DFT results

crystal & space group & case & functional & remark & result & lab value \\
\hline
La4Sc & R-3m, rhombohedral & at 1 GPa & r2SCAN+SOC & - & calculated VBM–CBM gap 0.00 eV & - \\
Pb5SSe2Te2 & R3m, rhombohedral & - & DFT-r2SCAN & doubtful & conduction-band effective mass 0.15 mₑ & - \\
CsInC2S6 & R-3, rhombohedral & - & PET-OMat-S (machine-learned potential) & - & frequency of the lowest Γ-point optical mode (negative values denote imaginary frequencies) 27.71 cm-1 & - \\
Cu4ZnAl & C2/m, monoclinic & +0.75% biaxial strain in the (100) plane & DFT-HSE06 & - & volume 12.8 Å3/atom & - \\
NbGa & Cmcm, orthorhombic & - & HSEsol & - & Fermi-surface average of vF 4.890 10⁵ m/s & - \\
Cs2SeN2 & R-3m, rhombohedral & - & MACE-MPA-0 (machine-learned potential) & doubtful: it relaxed to a cell whose proportions differ from the given one's by over 8% & elastic stiffness coefficient c44 4.71 GPa; Hill-averaged Poisson ratio 0.353; polycrystalline longitudinal elastic wave velocity vl 2.396 km/s; vt (polycrystal) 1.141 km/s; Debye temperature ΘD from the average sound velocity 118.2 K & - \\
InCdVBr6 & P312, trigonal & on the lattice of InMnVBr6 & DFT-HSE06 & - & magnetization M 0.23 μB per atom & - \\
scandium vanadate & P2/c, monoclinic & -1.6% uniaxial strain along [010] & r2SCANh & - & calculated smallest direct gap 3.248 eV & unstrained ScVO4 (I41/amd): optical gap = 3.49 eV (77 K, lowest band of the luminescence excitation spectrum) \\
monoclinic tungsten(VI) oxide & P2_1/c, monoclinic & +3% uniaxial strain along [010] & PET-MAD-S 1.6 (machine-learned potential) & - & volume 14.0 Å3/atom & unstrained WO3 (P21/c): volume = 13.22 Å³/atom (diffraction) \\
Nb3VGa2C2 & P3m1, trigonal & - & DFT-HSE06 & - & calculated VBM–CBM gap 0.00 eV & - \\
AuCd2AlSe4 & I-42m & - & PET-MAD-S 1.6 (machine-learned potential) & - & volume 26.4 Å3/atom & - \\
BeZn3S4 & P-43m, cubic & - & DFT-PBEsol & - & low-frequency dielectric constant 8.7 & - \\